Calculated properties

Compound; Space group; Case; Functional; Remark; Result; observed
1T-VSe₂; -; uniaxial strain ε = -2% along [0001]; HSE06+D3(BJ); without LO-TO splitting; ω_max(Γ) 353 1/cm; -
tetragonal Ca₂ZnY; P4mm; -; PET-OMAD-S (machine-learned potential); -; "shear modulus (VRH average) 17.94 GPa; Young's modulus (Voigt–Reuss–Hill average) 44.49 GPa; C11 55.39 GPa; C12 12.82 GPa; C13 19.98 GPa; C33 41.10 GPa"; -
tetragonal Sr₂ZnWO₆; I4/m; -; r²SCAN; -; εs 28; Sr(Zn0.5W0.5)O3 (alloy, P21/c): static permittivity = 27.5 (ceramic, microwave frequency)
hexagonal SrCaNCl; P6₃mc; -; GGA-PBEsol; -; εs 15; -
KYS2; R-3m; -; HSE; -; calculated band gap 3.3 eV; KYS2 (R-3m): band gap = 4.01 eV (doped, band edge in photoluminescence excitation)
Pd5Al7; I4mm; -; HSE; -; cell volume per atom 17 A^3/atom; -
double perovskite Ba2MgWO6; Fm-3m; -; r²SCAN; -; K0 137 GPa; bulk modulus = 137 GPa (powder, high-pressure equation of state)
OsHBr6; C2/m; at 2 GPa; TPSSh; -; calculated band gap 0.9 eV; -
orthorhombic RbCuS; Cmcm; -; r²SCAN+D4; -; CBM effective mass 0.48 m_0; -
Co5Ir; C2/m; -; rVV10; -; net magnetic moment μ 1.3 μB/atom; -
Cd2CuInS4; I-42m; -; LDA; doubtful: it includes the strain energy of another functional's geometry; formation energy from the elements -0.6 eV atom⁻¹; -
orthorhombic In₂Ga₃AlP₆; Pmm2; -; PET-MAD-S 1.6 (machine-learned potential); -; "minimum optical phonon frequency ω_min at the Γ point (imaginary modes negative) 58.49 1/cm; lattice thermal conductivity (κxx + κyy + κzz)/3 at 300 K 28.69 W/m-K; isotropic average of the lattice thermal conductivity tensor at 300 K in the absence of isotopic disorder 29.19 W/m-K"; -
rhombohedral MgIn₂SiO₆; R3̄; -; GGA-PBEsol; without LO-TO splitting; ω_max(Γ) 718 1/cm; -
ZnHg3Te4; R3m; -; revM06; -; calculated band gap 1.6 eV; -
hexagonal CaYS₂; P6₃/mmc; -; HSE; doubtful: it includes the strain energy of another functional's geometry; formation energy from the elements -2.2 eV atom⁻¹; -
cubic MnRuNiAl; F4̄3m; uniaxial strain ε = +2.25% along [001]; r²SCAN+SOC; -; "density of states within about 0.2 eV of the Fermi energy 0.420 states/eV per atom; max. atomic spin moment ms 3.496 μ_B; magnitude of the largest atomic orbital magnetic moment 0.028 μ_B"; -
monoclinic In₂TiF₆; C2/m; shear strain of +4.5% between the [001] and [010] directions; r²SCAN; doubtful: it relaxed to a cell whose proportions differ from the given one's by over 8%; calculated lowest direct band-gap energy E_dir 1.852 eV; -
orthorhombic AuCuZn₂; Pmmn; -; r²SCAN; -; "volumetric mass density 11.52 g/cm3; mean nearest-neighbour distance 2.666 angstrom; lattice parameter along the a axis 4.399 angstrom; unit-cell edge length b 5.586 angstrom; cell length c 4.590 angstrom; ⟨dNN⟩ (Au site, 12-fold coordination) 2.717 angstrom"; -
Cd2Zn3S2Se3; Imm2; -1.5% uniaxial strain along [010]; MACE-MPA-0 (machine-learned potential); -; cell volume per atom 24 A^3/atom; -
tetragonal BeS; P4₂/mnm; -; r²SCAN; -; "minimum optical phonon frequency ω_min at the Γ point (imaginary modes negative) 71.74 1/cm; lattice thermal conductivity (κxx + κyy + κzz)/3 at 300 K 67.17 W/m-K; 300 K lattice thermal conductivity (LTC) transverse to the c axis 53.76 W/m-K; κL along the c axis at 300 K 94.01 W/m-K; isotropic average of the lattice thermal conductivity tensor at 300 K in the absence of isotopic disorder 70.10 W/m-K"; -
tetragonal Au₂InSn₃; P4̄m2; -; GGA-PBEsol; without LO-TO splitting; ω_max(Γ) 148 1/cm; -
ilmenite-type ZnMnO₃; -; -; r²SCAN+rVV10; -; calculated band gap 2.1 eV; -
tetragonal zircon BiVO₄; I4₁/amd; [100] axis strained by +1.6%, remaining dimensions unchanged; PBE0; without LO-TO splitting; ω_max(Γ) 898 1/cm; unstrained BiVO4 (I41/amd): highest zone-centre phonon = 858 cm⁻¹ (Raman)
hexagonal KO; P6̄2m; -; GGA-PBEsol; -; calculated lowest direct band-gap energy E_dir 2.274 eV; -